First-principles data

1. Hf₄AgIn₃ [I4/mmm]: r2SCAN volume 20.7 A^3/atom
2. CdZn₇S₇Se [P3m1]: B3PW91 calculated direct band gap 2.165 eV, median optical excitation energy 7.537 eV
3. Mg₅S₂SeTe₂ [Cm]: PET-OMAD-S (machine-learned potential) formation energy -1.12 eV/atom
4. C₁₄H₈N₂Se₃ [Pca2₁], at 4 GPa: HSE06+D3 volume 10.3 A^3/atom; vs experiment: C14H8N2Se3 (Pca21) at ambient pressure: volume = 12.67 Å³/atom (296 K, diffraction)
5. Cs₂KSnOF₅ [I4mm], -2.4% uniaxial strain along [110]: HSE12 calculated E_gap 5.25 eV
6. Ni₅In₂ [Cccm], -1.5% biaxial strain in the (001) plane: HSE06 density of states within about 0.4 eV of the Fermi energy 0.412 states/eV per atom, energy difference ΔE with respect to the unstrained lattice 4.772 meV/atom, mean in-plane stress (negative in compression) -3.811 GPa
7. BaNi3Si [P4/nmm], on the lattice of BaAu3Si: r2SCAN C44 24.14 GPa, largest local spin magnetic moment μ_spin 0.802 Bohr magnetons
8. chalcostibite copper antimony disulfide [Pnma]: PBEsol electron effective mass m* 0.73 m0
9. Sc₂AlSi₂ [Immm]: PBEsol (remark: without LO-TO splitting) maximum zone-center phonon frequency (no LO-TO splitting) 434 cm-1
10. PbCd2ZnSe4 [Pm]: HSE06 calculated direct band gap 2.033 eV
11. AuSi₄ [Ccce]: r2SCAN calculated E_gap 0.00 eV
12. SiSSe [P2₁/c], -2% uniaxial strain along [001]: rev-vdW-DF2 calculated E_gap 2.46 eV